DFT results

1. Mg4MnO5 (R-3m), +1.6% uniaxial strain along [0001], other dimensions held: rigid-ion Morse (force field) total energy per atom referenced to zero strain 2.230 meV/atom, uniaxial stress (tension positive) 4.544 GPa
2. tetragonal BaNi$_{2}$GeSn (I4mm), [110] axis strained uniaxially by +2%: PBE volume 22.3 A^3/atom
3. pyrochlore Pb$_{2}$Sb$_{2}$O$_{7}$: PBE mass per unit volume 7.990 g/cm^3, mean nearest-neighbor separation 2.135 Å, unit cell dimension a 10.86 Å, avg. NN distance at the Sb site (6 neighbors) 2.053 Å; vs observed: a = 10.4 Å (cubic E8_1)
4. tetragonal LaAgTa$_{2}$O$_{7}$ (I$\bar{4}$m2): SevenNet-l3i5 (machine-learned potential) ΔH$_{f}$ -2.65 eV/atom
5. tetragonal HfSnGe$_{2}$O$_{8}$ (I$\bar{4}$), [001] axis strained uniaxially by +0.8%: PBEsol calculated band gap 2.37 eV
6. Al2AsSb (R3m): LDA unit cell dimension a 4.162 Å, length of lattice vector c 20.44 Å, mass per unit volume 4.072 g/cm^3, mean nearest-neighbor separation 2.502 Å, minimum first-shell coordination distance d$_{min}$ of Al 2.450 Å, maximum first-shell bond length around aluminum 2.645 Å
7. Co5Ni3Ge4 (Pmm2): AM05 near-Fermi-level density of states (DOS, window half-width ≈ 0.4 eV) 0.887 states/eV per atom, spin polarisation in the vicinity of the Fermi level -8.08 %, largest single-site spin moment (m$_{max}$) 0.207 μ_B
8. orthorhombic B$_{2}$NAs (Imm2): LDA (remark: doubtful: it includes the strain energy of another functional's geometry) ΔH$_{f}$ 0.27 eV/atom
9. trigonal Hf$_{2}$NbMoN$_{4}$ (P3m1), +0.8% (0001) biaxial strain: PBE unit cell dimension a 3.030 Å, length of lattice vector c 11.48 Å, mass per unit volume 10.95 g/cm^3, mean nearest-neighbor separation 2.255 Å, minimum first-shell coordination distance d$_{min}$ of Hf 2.259 Å, maximum first-shell bond length around hafnium 2.284 Å
10. hexagonal MoCrC$_{2}$ (P6$_{3}$/mmc), -3% equibiaxial strain in (0001), other strain components zero: PBEsol calculated band gap 0.00 eV
11. rhombohedral Rh$_{4}$SbAs (R$\bar{3}$m): r2SCAN+rVV10 (remark: doubtful: it includes the strain energy of another functional's geometry) ΔH$_{f}$ -0.42 eV/atom
12. Ruddlesden-Popper Sr2SnO4 (I4/mmm): B3LYP calculated band gap 4.90 eV; vs observed: Sr2SnO4 (Cmce): optical gap = 4.6 eV (roughly, at an unstated temperature, by optical absorption)